## Ba3ZrTi2O9 in P4/mmm
PBEsol results
ΔE_f: -3.26 eV atom⁻¹

## ScLuTa2O8 in P2, +3% uniaxial strain parallel to [001]
PET-OMat-S (machine-learned potential) results
strain energy per atom: 7.249 meV per atom
uniaxial stress (tension positive): 6.333 GPa

## fcc Ir in Fm-3m
PBE results
C44: 260.3 GPa
experimental value: C44 = 256 GPa (single crystal, 300 K)

## BaMnSb2 in I4/mmm, at 1.5 GPa
PBE results
V/N: 29.4 Å³ per atom
experimental value: BaMnSb2 (I4/mmm) at ambient pressure: volume = 31.22 Å³/atom (diffraction)